mBEEF gives ZnCN2 (R-3m) (-1.6% biaxial strain in the (11-20) plane) a strain energy E_s of 3.536 meV atom⁻¹ and an avg. in-plane stress (+ = tension) of -4.083 GPa.
r2SCAN predicts that Co2FeSi (Fm-3m) has a near-Fermi-level density of states (DOS, window half-width ≈ 0.2 eV) of 0.180 states/eV per atom, an avg. Fermi velocity v_F of 8.861 10⁵ m/s and a largest local spin magnetic moment μ_spin of 3.131 μ_B. Experiment gives it an ordered moment of 2.6 μB (L2_1 full Heusler, for Fe, 300 K, XMCD at L2).
r2SCAN predicts that Mn4RhAu3 (No. 139) (remark: not the ground state; doubtful: it relaxed to a cell whose proportions differ from the given one's by over 8%) has a transverse acoustic velocity v_T in polycrystalline form of 1.682 km s⁻¹ and a Θ_D (elastic) of 224.7 K.
PBEsol predicts that tetragonal copper nitroprusside (FeCuC5N6O) (+1.2% biaxial strain in the (001) plane) has a net magnetization of 0.1 μB/atom.
PET-OMat-S (machine-learned potential) gives CuHg2GaS4 (No. 121) a second-order elastic constant C44 of 31.89 GPa, a Poisson's ratio (Hill) of 0.324, a polycrystalline P-wave velocity of 3.854 km s⁻¹, a transverse acoustic velocity v_T in polycrystalline form of 1.965 km s⁻¹ and a Θ_D (elastic) of 231.3 K.
WC gives La2YGa (No. 123) (remark: doubtful) a near-Fermi-level density of states (DOS, window half-width ≈ 0.2 eV) of 1.107 states/eV per atom.
r2SCAN+D3(BJ) predicts that WPtMo2S8 (No. 187) has a volumetric mass density of 6.272 g/cm^3, a mean NN distance of 2.411 Å, an a-axis length of 3.209 Å, a unit-cell edge length c of 24.56 Å and a ⟨d⟩ from the Pt site to its 6 NNs of 2.409 Å.
BLYP predicts that ScZrRuPt (No. 216) (+2% biaxial strain in the (001) plane, other dimensions held) has a near-Fermi-level density of states (DOS, window half-width ≈ 0.2 eV) of 0.785 states/eV per atom, an avg. Fermi velocity v_F of 4.286 10⁵ m/s, a strain energy E_s of 12.23 meV atom⁻¹ and an avg. in-plane stress (+ = tension) of 5.270 GPa.
MVS gives Cs2SiCl6 (No. 225) an average electron effective mass of 0.76 m_0.
AM05 gives FrKI2 (No. 166) a volume of 54 A^3/atom.
r2SCAN gives Cu2In (P4/nmm) a phonon resistivity ρ_ph perpendicular to c at room temperature of 5.182 μΩ·cm, a ρ_c (phonon-limited, 300 K) of 5.729 μΩ·cm, a total EPC strength λ of 0.400 and an electron mean free path λ (300 K) of 13.87 nm.
PET-MAD-S 1.6+D3(BJ) (machine-learned potential) gives BaCaSe2 (No. 194) a lattice thermal conductivity at room temperature, averaged over x, y and z of 4.087 W m-1 K-1, a lattice thermal conductivity perpendicular to the c axis at room temperature of 4.039 W m-1 K-1, a c-axis lattice thermal conductivity at room temperature of 4.184 W m-1 K-1 and an average lattice thermal conductivity of the isotopically pure crystal at room temperature of 4.213 W m-1 K-1.
WC gives SrHOI (No. 186) a harmonic mean of the directional hole effective masses of 0.786 m_0.
PBEsol predicts that CaVB4 (No. 191) has a bulk elastic modulus of 191 GPa.
HSE06 predicts that AgCuCdSnSeS3 (No. 1) (+3% biaxial strain in the (010) plane, other dimensions held) has a computed E_g^dir of 1.035 eV, a strain energy E_s of 15.87 meV atom⁻¹ and an avg. in-plane stress (+ = tension) of 3.317 GPa.
optB88-vdW predicts that Na2HOCl (No. 99) (remark: without LO-TO splitting) has a highest optical phonon frequency at Γ of 3517 cm-1.
PBEsol predicts that ZrCdGa2 (No. 123) (remark: doubtful) has an avg. Fermi velocity v_F of 7.644 10⁵ m/s.
PET-OMat-S (machine-learned potential) predicts that Ir6Zn3ZrAl2 (Immm) (-1.5% biaxial strain in the (100) plane) has a softest optical mode frequency at q = 0 (negative if unstable) of 73.66 cm-1.
PBEsol predicts that NaGeAs (No. 156) (remark: doubtful: the gap is so narrow that the bands may be inverted) has an average electron effective mass of 0.21 m_0.
HSE06 predicts that cubic CsCdCl3 (Pm-3m) has a computed E_g^dir of 3.642 eV. When CsCdCl3 (P63/mmc) is measured, the optical gap is 4.75 eV (optical absorption).
WC predicts that Sc2ZnIn (No. 123) has a near-Fermi-level density of states (DOS, window half-width ≈ 0.2 eV) of 0.769 states/eV per atom and an avg. Fermi velocity v_F of 2.785 10⁵ m/s.
r2SCAN predicts that Mn2As (dimanganese arsenide) (No. 129) (remark: doubtful) has an E_form of -0.3 eV atom⁻¹.
PBEsol gives Zr5TaSi4 (P4/m) a softest optical mode frequency at q = 0 (negative if unstable) of 107.4 cm-1, a phonon resistivity ρ_ph perpendicular to c at room temperature of 22.15 μΩ·cm, a ρ_c (phonon-limited, 300 K) of 21.21 μΩ·cm, a total EPC strength λ of 0.273 and an electron mean free path λ (300 K) of 7.468 nm.
PET-OMAD-S (machine-learned potential) predicts that Cd3S2Se (No. 31) has a volume of 26 A^3/atom.
r2SCAN+rVV10 gives CaMgVI6 (No. 149) (+2% biaxial strain in the (0001) plane) a net magnetization of 0.3 μB/atom.
HSE06 gives Cs2MgI2Cl2 (No. 139) (-1.5% uniaxial strain along [100]) a volume of 38 A^3/atom.
HSE06 predicts that KIF2 (No. 194) (-3% biaxial strain in the (10-10) plane) has a computed energy band gap of 3.0 eV.
HSE06 gives PtRh2Zn (No. 65) a softest optical mode frequency at q = 0 (negative if unstable) of 79.11 cm-1.
mBJ gives half-Heusler TiIrAs (F-43m) a harmonic mean of the directional hole effective masses of 0.448 m_0.
SCAN+rVV10 gives YInSSe (No. 160) a harmonic mean of the directional hole effective masses of 0.344 m_0.
HSE06 gives Ba6HfO8 (Fm-3m) a computed E_g^dir of 3.835 eV.
rSCAN gives HfNb2Pt (P42/mmc) (on the lattice of TiNb2Pt) a computed energy band gap of 0.0 eV.